Calculated properties

At the r²SCAN level, CrB-type PrGa shows an E_form of -0.7 eV/atom.
According to PBE, Ta4NbSi2B (Cc) has a density of 12.14 g/cc, an energy relative to the most stable decomposition products of 5 meV/atom, a cohesive energy Ec of 7.52 eV/atom and a density of states at the Fermi energy of 0.19 per eV per atom.
At the HSE06 level, Th(SO4)2 (No. 119) shows a calculated direct band gap of 7.16 eV.
At the r²SCAN level, low-temperature orthorhombic lanthanum cuprate shows a largest atom-resolved magnetic moment of 0.50 μB, a saturation magnetisation μ_0M_s of 0.00 T and a ferromagnetic stabilization energy relative to the lowest competing magnetic order of -99 meV per magnetic atom. In the lab, it shows an ordered moment of 0.48 μB (orthorhombic, for Cu, 11 K, neutron diffraction).
At the HSE06 level, K3NaZrO4 (No. 215) shows a calculated direct band gap of 3.64 eV and a density of 2.85 g/cc.
According to PBE, Cs2PbVI6 (No. 14) has a net magnetic moment μ of 0.3 μB/atom.
According to r²SCAN, YHfNbO6 (Pc) has a density of 7.04 g/cc, an energy relative to the most stable decomposition products of 42 meV/atom and a cohesive energy Ec of 7.31 eV/atom.
According to r2SCAN+rVV10, K2ZnSnSe4 (No. 121) has a density of 4.50 g/cc, an energy relative to the most stable decomposition products of -13 meV/atom and a cohesive energy Ec of 3.23 eV/atom.
According to r²SCAN, Ti2ReIr (No. 225) has a volume per atom of 15 Å³/atom.
According to r²SCAN, CaHg2 (No. 191) has an elastic shear modulus of 20 GPa and a Young's modulus E of 53 GPa.
According to r2SCAN+rVV10, CdBe3Te4 (No. 121) has a calculated band gap of 2.3 eV.
According to PBE0, sodium dihydrogen phosphate (No. 43) has a calculated band gap of 8.2 eV.
According to rev-vdW-DF2, WTeS (No. 160) has a net magnetic moment μ of 0.0 μB/atom.
At the r²SCAN level, LiRhTiO4 (No. 74) shows a volume per atom of 11 Å³/atom.
At the PBE level, TlScTe2 (No. 166) shows a net magnetic moment μ of 0.0 μB/atom.
According to HSE06, on r2SCAN's cells, Sr3(CN2)2Te (No. 164) has a pressure derivative of the HSE06 energy gap of -50.1 meV per GPa.
At the PBEsol+U+V (U and V by linear response) level, cobalt metasilicate (No. 148) shows a highest PBEsol+U+V on-site magnetic moment of 2.57 μB.
According to PBE, HfMo4Ge3 (No. 46) has a bulk elastic modulus of 194 GPa.
According to r2SCAN+U, chromium(II) fluoride (No. 71) has a volume per atom of 13 Å³/atom. When CrF2 (P21/c) is measured, the volume is 12.96 Å³/atom (diffraction).
At the r²SCAN level, SnRuF8 (No. 123) shows a density of 4.73 g/cc, an energy relative to the most stable decomposition products of 34 meV/atom, a cohesive energy Ec of 3.90 eV/atom and a density of states at the Fermi energy of 0.14 per eV per atom.
According to vdW-DF3-opt2, bismuth zinc titanate (No. 8) has a net magnetic moment μ of 0.0 μB/atom.
According to HSE06, RbZn4As3 (No. 194) has a calculated direct band gap of 0.68 eV. As measured, RbZn4As3 (P4/mmm) has a band gap of 0.58 eV (polycrystal, Arrhenius fit of intrinsic resistivity above 595 K).
At the r²SCAN level, BaNiVS3 (No. 63) shows an E_form of -1.4 eV/atom.
At the r²SCAN level, LuAgTl (P-62m) shows a density of 11.98 g/cc, an energy relative to the most stable decomposition products of 5 meV/atom, a cohesive energy Ec of 3.36 eV/atom and a density of states at the Fermi energy of 0.27 per eV per atom.